Crystal	Symmetry	Case	Method	Remark	Result	measured
Al$_{2}$O$_{6}$ScY	No. 164	ε$_{biax}$ = -1% in the (0001) plane	PBE	-	strain along the (0001) plane normal 1.019 %	-
O$_{7}$Sc$_{2}$Zr$_{2}$	No. 227	-	r2SCAN0	-	calculated energy band gap 4.2 eV	-
ordered In$_{0.5}$Al$_{0.25}$Ga$_{0.25}$P$_{0.75}$As$_{0.25}$	No. 8	-	PET-OMat-S (machine-learned potential)	-	mean atomic volume 24 Å³/atom	-
LuNi2C	P6222	-	PBE	-	ΔH$_{f}$ -0.3 eV atom⁻¹	-
Sn3GeSSe7	-	sheet, +2% biaxial strain in its plane	HSE06+D3(BJ)	-	calculated energy band gap 1.3 eV	-
CdZnGe4O10	Amm2	-	PBEsol	-	directional harmonic mean hole mass ⟨1/m$_{h}$*⟩⁻¹ 1.372 m₀	-
InGa2BSb4	P3m1	-	PBE	-	arithmetic mean of the Voigt and Reuss shear moduli 25.91 GPa; E$_{Hill}$ 65.56 GPa; second-order elastic constant C$_{11}$ 77.25 GPa; second-order elastic constant C$_{12}$ 32.12 GPa; second-order elastic constant C$_{13}$ 22.21 GPa; second-order elastic constant C$_{33}$ 114.2 GPa	-
Co$_{6}$MnPt	No. 123	strained +3.38% in shear between [001] and [100]	PBEsol	not the ground state	⟨d$_{NN}$⟩ 2.452 angstrom; shortest center-to-vertex distance in the Mn coordination polyhedron 2.431 angstrom; maximum first-shell Mn–neighbour separation r$_{max}$ 2.514 angstrom	-
SnCl4	P2/c	-	PBE+D3(BJ)	doubtful	⟨d$_{NN}$⟩ 2.414 angstrom; a 6.350 angstrom	-
TaNb2CN2	C2/m	at 4 GPa	PBE	-	DOS within ~0.4 eV of E$_{F}$ 0.423 states/eV per atom	-
ordered In$_{0.5}$Ga$_{0.5}$P	No. 156	-	r2SCAN	without LO-TO splitting	highest Γ-point phonon frequency 372 cm-1	In0.5Ga0.5P (alloy, F-43m): highest zone-centre phonon = 372 cm⁻¹ (infrared transmission)
B$_{4}$GdOs$_{2}$Pd$_{2}$	No. 77	-	PBE+U	-	magnetic moment per atom 0.8 Bohr magnetons per atom	-
YAl2N3	P-3m1	-	PET-MAD-S 1.6 (machine-learned potential)	-	second-order elastic constant C$_{44}$ 138.1 GPa; VRH Poisson's ratio 0.231; v$_{L}$ (polycrystal) 8.861 km s⁻¹; shear sound speed (polycrystalline) 5.239 km s⁻¹; Debye temperature derived from elastic moduli 793.6 K	-
alpha-Zn3P2	P42/nmc	-	mBJ	-	calculated minimum direct band gap 1.274 eV	band gap = 1.5 eV
ordered WGe$_{0.5}$Si$_{1.5}$	No. 38	-	LAK	doubtful	DOS within ~0.2 eV of E$_{F}$ 0.073 states/eV per atom	-
Zr2CN	P4/mmm	+2.25% uniaxial strain along [100]	PET-MAD-S 1.6 (machine-learned potential)	-	mean atomic volume 13 Å³/atom	-
Heusler Co$_{2}$FeGe	-	10 GPa	PBE	-	average v$_{F}$ 2.641 10⁵ m/s; highest spin moment of any atom 2.771 Bohr magnetons	-
CNbTa	No. 156	uniaxial strain ∥ [1$\bar{1}$00]: +2%, transverse dimensions constant	PBEsol	-	DOS within ~0.2 eV of E$_{F}$ 0.312 states/eV per atom; average v$_{F}$ 3.124 10⁵ m/s; E$_{strained}$ − E$_{unstrained}$ 7.258 meV atom⁻¹; σ (uniaxial, tension positive) 8.794 GPa	-
Al$_{2}$COZr$_{4}$	No. 149	-	MACE-MPA-0 (machine-learned potential)	-	ΔH$_{f}$ -1.1 eV atom⁻¹	-
Ca$_{2}$O$_{5}$Zn$_{3}$	No. 160	-	rigid-ion Morse (force field)	without LO-TO splitting	highest Γ-point phonon frequency 708 cm-1	-
Sc2Ni2SnSe	R3m	-	PET-OMat-S (machine-learned potential)	-	lowest optical phonon frequency at Γ (imaginary shown as negative) 97.33 cm-1	-
SeTeW	No. 187	ε$_{biax}$ = -1% in the (0001) plane	rev-vdW-DF2	-	strain along the (0001) plane normal 0.470 %	-
LaLiNb$_{2}$O$_{7}$	No. 119	-	AM05	-	calculated minimum direct band gap 1.747 eV	-
A-type gadolinium oxide	-	uniaxial strain ∥ [11$\bar{2}$0]: -3%, transverse dimensions constant	PBEsol	-	⟨d$_{NN}$⟩ 2.268 angstrom; shortest center-to-vertex distance in the O coordination polyhedron 2.202 angstrom; maximum first-shell O–neighbour separation r$_{max}$ 2.593 angstrom	-